We ran HSEsol on tetragonal Au2CoSn (space group P4/mmm) and found that its computed band gap is 0.00 eV.
We ran PBEsol+DMFT on hexagonal CsVCl3 (space group P63/mmc) ((0001)-plane biaxial strain: +1%) and found that its largest lasting moment of a d shell in the paramagnet is 2.914 μB and its largest instantaneous moment of a d shell is 3.005 μB.
When monoclinic Sn2Cd3SeTe4 (space group Cm) is calculated with PET-MAD-S 1.6 (machine-learned potential), the energy of formation is -0.38 eV per atom.
When orthorhombic CsPbI3 (space group Cmcm) is calculated with r²SCAN, the volume is 47.0 Å³ per atom. Experimentally, CsPbI3 (Pnma) has a volume of 47.46 Å³/atom (295 K, diffraction).
We ran LDA+U on tetragonal ordered Zr0.5Ti0.5O2 (space group I41md) and found that its hole mass (harmonic mean over directions) is 2.057 m_e.
We ran r²SCAN on monoclinic ordered Ge2.5Si2.5C (space group Cm) (+0.8% axial strain in the [010] direction) and found that its longest distance from Si to its first shell of neighbours is 2.478 Å and its mean transverse strain is -0.160 %.
When GaAl4BP6 (space group Cm) (+3% uniaxial strain along [010], other dimensions held) is calculated with evGW0@r2SCAN, the computed band gap is 1.99 eV.
We ran vdW-DF on tetragonal MnPtCu2 (space group P4/mmm) (pressurized to 2.5 GPa) and found that its volume is 14.0 Å³ per atom.
When tetragonal Ba2AlO3Br (space group P4/nmm) is calculated with optB88-vdW, the mean electron mass is 0.50 electron masses.
We ran LDA on trigonal InMnVF6 (space group P312) and found that its computed band gap is 0.00 eV.
We ran r²SCAN on tetragonal Pd2AuIn (space group P4/mmm) and found that its density of states within about 0.2 eV of the Fermi level is 0.176 states/eV per atom, its mean Fermi velocity is 6.248 10⁵ m/s, its shear modulus (Hill average) is 56.58 GPa, its Young's modulus (Hill average) is 151.3 GPa, its elastic constant C11 is 211.6 GPa and its elastic constant C12 is 118.4 GPa.
We ran GGA-PBEsol on rhombohedral InCoS2 (space group R-3m) (lattice parameters set to AuCoS2 values) and found that its bulk modulus is 140 GPa.
We ran PET-OMAD-S (machine-learned potential) on monoclinic MgZnIn (space group C2/m) (remark: without LO-TO splitting) and found that its top optical phonon is 233 cm⁻¹.
We ran r2SCAN+SOC on hexagonal NpF3 (space group P63/m) and found that its computed band gap is 0.93 eV.
When rhombohedral CoAg (space group R-3m) (pressurized to 2 GPa) is calculated with GGA-PBEsol, the volume is 13.5 Å³ per atom.
When LN-type ZnTiO3 is calculated with PBEsol+U (remark: doubtful: it includes the strain energy of another functional's geometry), the energy relative to the R-3 order with 25% unlike pairs is 16.77 meV/atom.
When tetragonal TiRu5CoAl5 (space group I-4m2) is calculated with PET-OMat-S (machine-learned potential), the bulk modulus is 193 GPa.
We ran r²SCAN on orthorhombic Hf3NbO8 (space group Cmmm) (+4.5% strain along [010], no Poisson relaxation) and found that its density of states within about 0.4 eV of the Fermi level is 0.412 states/eV per atom, its energy relative to the unstrained cell is 34.38 meV/atom and its uniaxial stress, positive in tension is 22.59 GPa.
When tetragonal SrYF5 (space group P4/mmm) (lattice parameters set to SrLaF5 values) is calculated with evGW0@r2SCAN, the computed band gap is 9.88 eV.
When Ag2In3Bi (space group Fmm2) is calculated with BEEF-vdW, the volume is 25.8 Å³ per atom.
When trigonal PbMnWO6 (space group P312) (collinear uudd ordering) is calculated with vdW-DF2, the largest spin moment on one atom is 2.611 μB and the energy relative to the parallel start is -6.444 meV per Mn atom.
When orthorhombic Au3Cu (space group Pmmn) is calculated with EAM (force field), the bulk modulus is 199 GPa.
When tetragonal ordered Ga0.2Al0.8As (space group I-4m2) (-1% axial strain in the [110] direction) is calculated with r2SCAN+rVV10, the computed smallest direct gap is 1.750 eV.
We ran MACE-MPA-0 (machine-learned potential) on tetragonal Ta3Ag2 (space group I4/mmm) and found that its lowest optical phonon at the zone centre (negative if imaginary) is 76.72 cm⁻¹.